formula, space group, system, measured, functional, remark, result
FeSiAs, F-43m, "neutral Si vacancy, 24-atom cell", -, PBE, -, density of states within about 0.4 eV of the Fermi energy 0.869 states/eV per atom
Mg3STe2, #71, -, -, PET-MAD-S 1.6 (machine-learned potential), -, highest Γ-point phonon frequency of the simulation cell 309.4 cm^-1
MoGeSi, #107, -, -, PET-OMat-S (machine-learned potential), without LO-TO splitting, maximum zone-center phonon frequency (no LO-TO splitting) 336 cm^-1
tetragonal Fe2As, -, "neutral Fe vacancy (12-fold site), in the arsenic-rich limit, using a cell of 24 atoms", -, MACE-MPA-0 (machine-learned potential), -, E_f 0.26 eV
NbWS2Se2, P3m1, "Cl substituting for S (next to 3 Nb), 1 in 8", -, optB88-vdW, -, density of states within about 0.4 eV of the Fermi energy 0.291 states/eV per atom
reidite (ZrSiO4), -, "(001) surface, 10.6 Å thick film", -, SevenNet-0 (machine-learned potential), -, specific surface energy 0.82 J m⁻²
rutile ZnF2, -, -, band gap = 7.0 eV, PBEsol, -, calculated bandgap energy 3.35 eV
Cd4S2SeTe (010) surface, #8, 8.6 Å thick film, -, PBEsol, -, ionisation energy 5.71 eV
TiTa2NbC4, R3m, "Ag substituting for Ti, 1 in 4", -, PBE, -, substitution energy E_sub 7.23 eV
RbMoRuAs2, #119, -, -, PBEsol, -, density of states within about 0.2 eV of the Fermi energy 0.608 states/eV per atom
TaSe2, #194, -, -, r2SCAN+rVV10, doubtful, density of states within about 0.4 eV of the Fermi energy 0.619 states/eV per atom
PdAuSn8 (010) surface, #21, 17.3 Å thick film, -, vdW-DF-cx, -, E_vac − E_F 3.93 eV
Al3P2As, #8, -, -, PBE+D3, -, volume per atom 21.4 Å³/atom
Sn3S2Se4, #146, "2D sheet, 1 monolayer", -, LDA, -, calculated bandgap energy 0.80 eV
AgCuNiAl, #216, "In on the Al site, 1/8 substitution", -, PET-OMAD-S (machine-learned potential), -, substitution energy E_sub 0.88 eV
Si8Ge3C, Pm, -, -, GFN1-xTB (tight binding), -, density of states within about 0.4 eV of the Fermi energy 0.394 states/eV per atom
FeCl2, #136, -, "FeCl2 (lawrencite, R-3m): density = 3.16 g/cm³ (specific gravity)", PBE, not the ground state, unit-cell edge length a 5.939 Å; lattice constant c 3.589 Å; theoretical density 3.325 g cm⁻³; mean nearest-neighbour (NN) spacing 2.447 Å; shortest interatomic distance d_min 2.447 Å
NiFe (10-10) surface, #166, 5.0 Å thick film, -, PET-OMat-S (machine-learned potential), -, specific surface energy 2.31 J m⁻²
Ba4Zr3SnO12, #123, "neutral Zr vacancy (site 1 of 2), 40-site supercell", -, LDA, -, net magnetic moment of the simulation cell (spin only) 3.911 Bohr magnetons; maximum spin magnetic moment on a single atom 0.539 Bohr magnetons
Mg2SO (110) surface, #123, 4.9 Å thick film, -, PBE, -, specific surface energy 0.09 J m⁻²
PdAu, #166, "neutral Au vacancy, in the palladium-rich limit, using a cell of 32 atoms", -, MACE-MPA-0 (machine-learned potential), -, E_f 0.93 eV
SiGe, #166, -, -, PET-OMat-S (machine-learned potential), -, volume per atom 22.0 Å³/atom
Hf2N2ClBr, #160, "2D sheet, 3 monolayers", -, PET-OMat-S+D3(BJ) (machine-learned potential), -, cleavage energy 0.31 J m⁻²
argutite (GeO2), -, "Ga on the Ge site, 1/8 substitution", "undoped GeO2 (rutile, P42/mnm): band gap = 4.68 eV (10 K, optical absorption)", PW91, -, calculated widest DOS gap near the Fermi level E_F 1.756 eV; calculated ε(lowest unoccupied) − ε(highest occupied) 0.000 eV
NaLiY2Se4, #12, "neutral Li vacancy, 32-site supercell", -, PBEsol, -, calculated widest DOS gap near the Fermi level E_F 1.643 eV; calculated ε(lowest unoccupied) − ε(highest occupied) 0.000 eV
V3B2 (100) surface, #127, 5.7 Å thick film, -, PBE, -, E_vac − E_F 4.08 eV
Mg3ZnO4, #221, -, -, PBE+U, doubtful: it includes the strain energy of another functional's geometry, "energy of mixing ΔE_mix (reference states: ZnO and MgO, both in space group Fm-3m) -3.288 meV per atom"
rock-salt NiO (001) surface, -, 6.3 Å thick film, -, vdW-DF-cx, not the ground state; doubtful: it includes the strain energy of another functional's geometry, specific surface energy 1.14 J m⁻²
ScGaN2 (11-20) surface, #156, 10.2 Å thick film, -, PBE, -, ionisation energy 4.34 eV
Cu2OSe, #115, -, -, MACE-MPA-0 (machine-learned potential), -, elastic constant C44 3.43 GPa
PdCd3, Pm-3m, "Co substituting for Pd, 1 in 8", -, PBEsol, -, density of states within about 0.4 eV of the Fermi energy 0.397 states/eV per atom; spin polarization P close to the Fermi level -12.28 %
Sr4MgZnN4 (100) surface, #65, 8.1 Å thick film, -, r2SCAN, -, electron affinity 2.70 eV